Simulation summary

dichlorodioxomolybdenum(VI) (MoO2Cl2) in Pmm2, no. 25 was studied in r²SCAN+rVV10, where its cell volume per atom equals 23.7 Å³ per atom.

A substitutionally disordered alloy of Zr5ZnSn0.667Sb2.333 in P63/mcm, no. 193 was studied in r2SCAN meta-GGA, where its cell volume per atom equals 21.0 Å³ per atom.

YCu3O4 in Pm-3n was studied in r2SCAN meta-GGA, where its cell volume per atom equals 10.9 Å³ per atom.

La-4310 (La4Ni3O10) in I4/mmm, no. 139 was studied in r2SCAN meta-GGA, where its cell volume per atom equals 12.1 Å³ per atom. Experiment gives La4Ni3O10 (Cmce) a volume of 12.16 Å³/atom (diffraction).

Within r2SCAN meta-GGA, a substitutionally disordered alloy of Y0.375Bi0.625VO4 in I41/amd, no. 141 is found to have a cell volume per atom of 13.9 Å³ per atom.

pseudowollastonite-type strontium metagermanate was studied in r2SCAN meta-GGA, where its cell volume per atom equals 16.0 Å³ per atom. As measured, it has a volume of 15.91 Å³/atom (293 K, diffraction).

Sc5O2 in C2/c was studied in r2SCAN meta-GGA, where its cell volume per atom equals 16.7 Å³ per atom.

A substitutionally disordered alloy of Co0.5Ru1.5MnSn in Fm-3m, no. 225 was studied in r2SCAN meta-GGA, where its cell volume per atom equals 14.7 Å³ per atom.

Within r2SCAN meta-GGA, Ca2Hf7O16 in R-3, no. 148 is found to have a cell volume per atom of 12.2 Å³ per atom. Experimentally, it has a volume of 12.21 Å³/atom (diffraction).

Within r2SCAN meta-GGA, FePdTeO6 in P42nm, no. 102 is found to have a cell volume per atom of 11.1 Å³ per atom.

A substitutionally disordered alloy of Ga1.875Y0.125O3 in C2/m, no. 12 was studied in r2SCAN meta-GGA, where its cell volume per atom equals 10.8 Å³ per atom.

BiSiTe3 in P-31m, no. 162 was studied in r²SCAN+rVV10, where its cell volume per atom equals 33.7 Å³ per atom.

Ti2GaC MAX phase was studied in r2SCAN meta-GGA, where its cell volume per atom equals 13.6 Å³ per atom.

Within r2SCAN meta-GGA, FeSi-type PdGa is found to have a cell volume per atom of 14.8 Å³ per atom. Experiment gives PdGa (P213) a volume of 14.68 Å³/atom (295 K, diffraction).

BaSrCuGe in R3m was studied in r²SCAN+rVV10, where its cell volume per atom equals 34.6 Å³ per atom.

FePdCl5 in C2/c, no. 15 was studied in r²SCAN+U+rVV10, where its cell volume per atom equals 26.1 Å³ per atom.

A substitutionally disordered alloy of BaYLaPdO5 in P4/mbm, no. 127 was studied in r2SCAN meta-GGA, where its cell volume per atom equals 14.8 Å³ per atom.

Within r2SCAN meta-GGA, Pd3PtS4 in P42/m is found to have a cell volume per atom of 17.3 Å³ per atom.

A substitutionally disordered alloy of Sr2V0.733Rh0.267O4 in I4/mmm, no. 139 was studied in r²SCAN+U, where its cell volume per atom equals 13.3 Å³ per atom.

Within r2SCAN meta-GGA, a substitutionally disordered alloy of Hf0.875Nb0.125O2 in P21/c, no. 14 is found to have a cell volume per atom of 11.5 Å³ per atom.

Within r2SCAN meta-GGA, a random alloy of Cu2HgSiSeS3 in Pmn21 is found to have a cell volume per atom of 20.0 Å³ per atom.

A substitutionally disordered alloy of LuNi0.25Cr0.75O3 in Pnma, no. 62 was studied in r²SCAN+U, where its cell volume per atom equals 10.6 Å³ per atom.

rocksalt stannous telluride in Fm-3m, no. 225 was studied in r²SCAN+rVV10, where its cell volume per atom equals 31.7 Å³ per atom. When SnTe (Fm-3m) is measured, the volume is 31.45 Å³/atom (diffraction).

A random alloy of Sb1.75Cr0.25S3 in P1 was studied in r²SCAN+rVV10 (remark: The cell didn't keep the structure that is given, since its atoms moved up to 1.2 Å from their sites, so its values are those of a distorted form), where its cell volume per atom equals 24.5 Å³ per atom.